Simulation summary

Ir1 Ti6 Zn1 [Pm-3, cubic], (100) surface plane; RPA, on RPBE's structures; RPA adsorption energy of CO: -2.61 eV
Zn4SeS3 [P-43m]; the study of doping limits (r²SCAN, against HSE06's band edges); n-type doping limit below the conduction band minimum: 0.027 eV; Fermi-level limit for hole doping, measured upward from the top of the valence band: -0.30 eV
B8 Ho1 Rh8 Sc1 [P-4m2, tetragonal]; DFT-r2SCAN; heat of formation: -0.6 eV/atom
Mg1 N2 Ti4 [Cmcm, orthorhombic]; DFT-r2SCAN; heat of formation: -1.0 eV/atom
Ba3 Na1 O6 Sb1 [R-3c, rhombohedral], (10-11) surface plane; DFT-r2SCAN (remark: may be polar); E<sub>surf</sub>: 1.0 J/m2
alpha-BaCu<sub>2</sub>Se<sub>2</sub>; an optimally tuned hybrid (PBE-based); optimally tuned short-range exact-exchange fraction: 31.9 %; spread of the Wannier function used for tuning: 2.78 Å²
Ca7 Na1 Se16 Sn4 [C2/m, monoclinic]; HSEsol; mass per unit volume: 4.33 g/cc; decomposition energy ΔE<sub>d</sub> (compound minus competing phases): 87 meV per atom
bixbyite In2O3 [Ia-3]; DFT-HSE06; computed energy gap: 2.6 eV [experimental value: optical gap 3.7 eV (roughly, the onset of strong absorption, above a weak onset, at an unstated temperature)]
Ge1 In2 Te1 [R-3m, rhombohedral]; r²SCAN+rVV10; mass per unit volume: 6.88 g/cc; decomposition energy ΔE<sub>d</sub> (compound minus competing phases): 127 meV per atom; cohesion energy: 3.04 eV/atom; density of states at the Fermi level: 0.53 per eV per atom
Bi32 Ca15 O64 Sn1 [C2/m, monoclinic]; r²SCAN+rVV10; mass per unit volume: 7.37 g/cc; decomposition energy ΔE<sub>d</sub> (compound minus competing phases): 47 meV per atom; cohesion energy: 4.53 eV/atom
Hg2 Sr3 [P4/mbm, tetragonal]; DFT-r2SCAN; heat of formation: -0.5 eV/atom
TaRu2 [Pnma], (210) surface; DFT-r2SCAN; E<sub>vac</sub> − E<sub>F</sub>: 4.6 eV